DFT results

formula & space group & system & theory & remark & energy of formation [eV/atom] & observed \\
\hline
Ga4PAsSb2 & P3m1 & - & GGA-PBE & - & -0.21 & - \\
MgAs2O6 & P-421m, No. 113 & - & GGA-PBEsol & - & -1.55 & - \\
MnP-type PtGe & - & - & vdW-DF-cx & - & -0.42 & formation enthalpy -90.79 kJ/mol (direct synthesis calorimetry) \\
TaSi2C3 & Imm2, No. 44 & - & rev-vdW-DF2 & - & 0.28 & - \\
CuCr4VS8 (copper chromium vanadium sulfide) & F-43m, No. 216 & - & SevenNet-l3i5 (machine-learned potential) & not the ground state & -0.70 & - \\
ZnTe (zinc telluride) & P63/mmc, No. 194 & - & MS2 & doubtful: it includes the strain energy of another functional's geometry & -0.12 & ZnTe (zincblende (B3), F-43m): formation enthalpy -120 kJ/mol (298 K) \\
BeZn2S2Se & P3m1, No. 156 & - & PET-OMat-S+D3(BJ) (machine-learned potential) & - & -0.80 & - \\
Ag2HgSiTe4 & I-42m, No. 121 & - & GGA-PBE & doubtful: it includes the strain energy of another functional's geometry & -0.12 & - \\
ErCr2Fe10 & Immm & - & GGA-PBE & - & -0.01 & - \\
CdSnO2 & P4/nmm & - & PBEsol+D3(BJ) & doubtful: it includes the strain energy of another functional's geometry & -1.10 & - \\
Fe3AuAlB7 (iron gold aluminum boride) & Pm, No. 6 & - & rSCAN & doubtful: it includes the strain energy of another functional's geometry & 0.11 & - \\
NaGaH4 (sodium gallium hydride) & P42/nmc, No. 137 & - & AM05 & - & -0.06 & - \\
NbW3Se4Te4 & P3m1 & - & r2SCAN+rVV10 & - & -0.41 & - \\
intermetallic AuNiSn2 & P-3m1, No. 164 & - & SevenNet-0 (machine-learned potential) & - & -0.25 & - \\
ScGa2AlO6 & R3 & - & MACE-MPA-0 (machine-learned potential) & - & -2.68 & - \\
ZrSiO4 & P-4m2, No. 115 & - & r²SCAN & - & -2.82 & ZrSiO4 (phase not stated): formation enthalpy -2034.7 kJ/mol (298 K) \\
HfZr2N3 (hafnium zirconium nitride) & P-3m1, No. 164 & - & GGA-PBEsol & - & -1.94 & - \\
Ta3CN2 & Imm2, No. 44 & Imm2 order with 33% unlike pairs & revTPSS & doubtful: it includes the strain energy of another functional's geometry & -0.94 & - \\
Li18Si3Ge5 & P3m1, No. 156 & - & r²SCAN & doubtful: it includes the strain energy of another functional's geometry & -0.33 & - \\
LiDyS2 & R-3m & - & PET-OMat-S (machine-learned potential) & - & -1.86 & - \\
intermetallic Pt2Fe3 & Immm, No. 71 & - & GGA-PBE & - & -0.16 & - \\
Cs3Mn2VO6 (cesium manganese vanadium oxide) & P-1, No. 2 & - & PBE+U & - & -1.96 & - \\
Ta2GeSi3 & Amm2, No. 38 & - & SevenNet-0 (machine-learned potential) & - & -0.27 & - \\
Zn2SnGeO6 & R3, No. 146 & - & GGA-PBE & - & -1.48 & - \\